compound, space group, system, functional, remark, result, measured
(110)-oriented NbRu₂Al surface, #225, 4.3 Å thick film, PET-OMAD-S (machine-learned potential), -, γ_surf 2.52 J/m², -
(010)-oriented ordered Sn₀.₅Si₀.₅O₂ surface, #65, 6.4 Å thick film, DFT (LDA), -, γ_surf 1.30 J/m², -
WSSe, #164, "As incorporated on the S sublattice (As_S), 1-in-8 replacement", MS2, -, calculated largest energy gap near the Fermi level 0.487 eV; calculated E_gap (HOMO-LUMO) 0.000 eV, "WSSe (P3m1): optical gap = 1.9 eV (film, 1 layer, 0 K, photoluminescence)"
NbReSi, #157, "neutral Re on the Si site (Re_Si) (6-fold site), 27-atom cell, μ_i = μ_i(pure element)", DFT-PBE, -, defect formation energy 2.69 eV, -
(100)-oriented Na₃PSe₄ surface, #114, 7.4 Å thick film, DFT-PBE, -, IP 5.62 eV, -
ordered HfSnTe₁.₅S₀.₅Se₂, -, atomically thin sheet, DFT-PBEsol, doubtful, work function φ 5.58 eV, -
LiBSe2, P3m1, "(11-20) surface, 7.0 Å film", DFT (LDA), -, average distance from each atom to its closest neighbor 2.065 angstrom; film thickness measured between the outermost atomic centers 6.603 angstrom; shortest interatomic contact 1.870 angstrom, -
Pb₂CdS₂Se, #164, -, DFT-PBEsol, -, average volume per atom 24.3 Å³/atom, -
paratellurite (TeO₂), -, -, PBE+D3, doubtful: it includes the strain energy of another functional's geometry, enthalpy of formation -1.07 eV atom⁻¹, formation enthalpy = -78 kcal/mol (298 K)
ordered ZrSSe₀.₅Te₀.₅, #6, -, PBE+D3(BJ), -, cell parameter a 6.111 angstrom; b-axis lattice constant 3.713 angstrom; unit cell dimension c 6.450 angstrom; volumetric mass density 5.141 g/cm^3; average distance from each atom to its closest neighbor 2.628 angstrom; β (conventional cell) 90.12 °, -
24H-CdI₂, #156, "atomically thin sheet, N = 3 layers", r2SCAN+D3(BJ), -, conduction band minimum below the vacuum level 3.83 eV, -
ordered In₀.₅GaAl₀.₅O₃, #146, "neutral Ga on the In site (Ga_In), 40-atom cell, μ_i = μ_i(pure element)", DFT-r2SCAN, doubtful: it includes the strain energy of another functional's geometry, defect formation energy -0.57 eV, -